Simulation summary

crystal	symmetry	system	method	remark	result	measured
rock-salt CsCl(001) slab	Fm3̄m	13.8 Å film	GGA-PBEsol	-	electron affinity 1.09 eV	-
Pd4Si3Ge	Pm	-	PET-OMAD-S (machine-learned potential)	-	transverse speed of sound in a polycrystal 2.645 km/s; elastic Debye temperature 359.5 K	-
Ga3As2Sb	Imm2	(010) surface, 18.6 Å film	HSE06@PBE	-	calculated smallest direct gap 1.138 eV	-
InN(101̄0) slab	-	6.2 Å film	PW91	-	ionization potential 5.18 eV	-
TiWAl₄	Fdd2	-	revTPSS	-	density of states within about 0.4 eV of the Fermi level 0.588 states/eV per atom	-
orthorhombic CaH₂(100) slab	-	8.9 Å film	GGA-PBE	-	electron affinity 2.25 eV	-
CoNiAl2	Pmma	(100) surface, 8.1 Å film	GGA-PBEsol	-	work function 4.89 eV	-
Cu	Fm-3m	(110) surface, 8.8 Å film	GGA-PBE	doubtful: it includes the strain energy of another functional's geometry	surface energy 1.56 J/m²	Cu (Fm-3m): mean surface energy 1.72 J/m² (solid at melting point)
Cu₂SnBi(112̄0) slab	P6̄m2	8.5 Å film	PBE+D3	doubtful	density of states within about 0.2 eV of the Fermi level 0.365 states/eV per atom	-
Sn₂Pb₅GeTe₂Se₆	Cm	-	PET-MAD-S 1.6 (machine-learned potential)	doubtful: it includes the strain energy of another functional's geometry	energy of formation -0.48 eV per atom	-
ordered GeS₀.₂₅Se₀.₇₅	Pm	neutral vacant Ge site (VGe) (site 4 of 4), 32-atom cell, from the pure elements	r2SCAN+rVV10	doubtful: it includes the strain energy of another functional's geometry	defect formation energy 1.72 eV	-
MgSn₂O₃	C2/m	2D sheet, 2 layers	PET-OMat-S+D3(BJ) (machine-learned potential)	-	cleavage energy 0.38 J/m²	-
B₃N₂As(100) slab	C2/m	5.4 Å film	DFT-LDA	doubtful: it includes the strain energy of another functional's geometry	surface energy 0.36 J/m²	-
m-ZrO₂(010) slab	-	5.2 Å film	GGA-PBEsol	-	calculated band gap 2.25 eV	bulk ZrO2 (P21/c): band gap 5.5 eV
Cd₃Hg₂ZnTe₆	P3m1	-	PET-OMat-S (machine-learned potential)	-	energy of formation -0.35 eV per atom	-
ordered PtGe₀.₅Si₀.₅	-	film, in (010) orientation,, about 12 Å thick (on the ordered crystal's own axes), with Sn for the outermost Ge	GGA-PBEsol	-	work function 4.52 eV	-
Cd3SeTe2	Imm2	(010) surface, 13.5 Å film	r²SCAN	-	ionization potential 5.62 eV	-
CuAl₂(010) slab	Cmmm	11.6 Å film	DFT-LDA	-	density of states within about 0.2 eV of the Fermi level 0.366 states/eV per atom	-
Cd2HfSnO6	Cm	-	HSE	-	calculated band gap 3.09 eV	-
MoSiC₂	P6₃mc	-	DFT-LDA	-	density of states within about 0.2 eV of the Fermi level 0.356 states/eV per atom	-
ordered Ga₀.₅Al₁.₅O₃	R3	Sn substitutional on Al (SnAl) (site 2 of 3), 8.33% Sn	SCAN	-	net spin moment of the cell 1 μB; largest spin moment on one atom 0.361 μB	-
TaW₂MoS₈	P6̄m2	neutral vacant W site (VW), 36-atom cell	PBE+D3(BJ)	-	density of states within about 0.4 eV of the Fermi level 0.380 states/eV per atom	-
Ag₃Pd	Pm3̄m	-	GGA-PBEsol	-	volume 16.0 Å³ per atom	-
Hf₂TiN₃(001) slab	Immm	4.7 Å film	GGA-PBEsol	-	surface energy 3.21 J/m²	-